Calculated properties

At the r²SCAN level, C6Nb (P6/mmm) (remark: the magnetic order is undecided) shows a maximum local magnetic moment of 0.58 Bohr magnetons, a magnetization of 0.16 T, a magnitude of the spin polarisation of the Fermi-level density of states of 29 % and an energy of the lowest non-ferromagnetic order relative to the ferromagnetic state of 4 meV per magnetic atom.
According to r²SCAN+rVV10, bismuth trioxide (Pnma) has a volumetric mass density of 8.90 g/cm³ and a cohesive energy (E_coh) of 4.03 eV atom⁻¹. In the lab, Bi2O3 (P21/c) shows a cohesive energy of 3.61 eV per atom (heats of formation). In the lab, Bi2O3 (phase not stated) shows a density of 9.044 g/cm³ (from fused basic nitrate).
At the r²SCAN level, a (101)-oriented surface of olivine lithium magnesium orthophosphate shows a surface formation energy of 0.89 J/m^2.
According to r²SCAN, Ca3Ag4Si3 (P4/mmm) has a mean atomic volume of 22.1 A^3/atom.
At the HSE level, BMn2O5 (Cmcm) shows a heat of formation of -1.84 eV atom⁻¹.
According to r²SCAN, CuGe3MgN5 (P2_1) has a volumetric mass density of 5.43 g/cm³, a signed distance to the hull of all other phases (positive above) of 97 meV atom⁻¹ and a cohesive energy (E_coh) of 4.39 eV atom⁻¹.
According to r²SCAN, a (114)-oriented surface of Na7O6V (P4_2/nnm) (remark: may be polar) has a surface formation energy of 0.52 J/m^2.
At the r²SCAN+U level, FeLiMn2O4 (Ama2) shows a mean atomic volume of 12.1 A^3/atom.
According to r²SCAN, ScV2Ge (Cmcm) has a volumetric mass density of 5.53 g/cm³, a signed distance to the hull of all other phases (positive above) of 39 meV atom⁻¹, a cohesive energy (E_coh) of 4.80 eV atom⁻¹ and a density of states at the Fermi level of 0.68 per eV per atom.
At the r²SCAN level, CuHgO5S (C2/c) shows a heat of formation of -1.00 eV atom⁻¹.
According to r²SCAN+U, F3Li6Mn2O5 (Cc) has a magnetic moment of 0.00 Bohr magnetons per atom.
At the r²SCAN+rVV10 level, La2NbO4 (Ama2) shows a volumetric mass density of 6.63 g/cm³, a signed distance to the hull of all other phases (positive above) of 85 meV atom⁻¹ and a cohesive energy (E_coh) of 7.07 eV atom⁻¹.
According to r²SCAN+U+rVV10, MgMnSiO4 (Pnma) has a magnetic moment of 0.00 Bohr magnetons per atom.
According to r²SCAN+rVV10, ORh2S2 (P3_221) has a magnetic moment of 0.00 Bohr magnetons per atom.
According to r²SCAN, Cu3O4 (I4_1/a) has a heat of formation of -0.61 eV atom⁻¹.
According to r²SCAN, BaCr2S5Sn (P-1) has a mean atomic volume of 23.6 A^3/atom.
At the r²SCAN level, Ba3Cu2O5 (Cm) shows a magnetic moment of 0.00 Bohr magnetons per atom.
At the HSE level, zinc blende beryllia shows a theoretical energy band gap of 8.69 eV. Experiment gives BeO (wurtzite, P63mc) a band gap of 10.6 eV.
At the r²SCAN level, CaCoTe4Zn2 (Pmn2_1) shows a volumetric mass density of 4.85 g/cm³, a signed distance to the hull of all other phases (positive above) of 159 meV atom⁻¹ and a cohesive energy (E_coh) of 2.99 eV atom⁻¹.
According to r²SCAN+rVV10, In2PtSe5 (P-1) has a mean atomic volume of 24.6 A^3/atom.
At the r²SCAN level, Ba2NiO4 (I4/mmm) (remark: the magnetic order is undecided) shows a maximum local magnetic moment of 0.70 Bohr magnetons, a magnetization of 0.09 T, a magnitude of the spin polarisation of the Fermi-level density of states of 65 % and an energy of the lowest non-ferromagnetic order relative to the ferromagnetic state of 0.0 meV per magnetic atom.
According to r²SCAN, Ba3Se5Si (P6_3mc) has a theoretical energy band gap of 1.69 eV. Measurements on Ba3Se5Si (orthorhombic, Pnma) find a band gap of 2.58 eV.
At the r²SCAN level, Mn3Ni2O8 (P-1) shows a magnetic moment of 0.38 Bohr magnetons per atom.
At the the RPA on the volume (on r²SCAN's orbitals) level, B8Mo3Ti (R3m) shows a RPA equilibrium volume of 8.88 A^3/atom.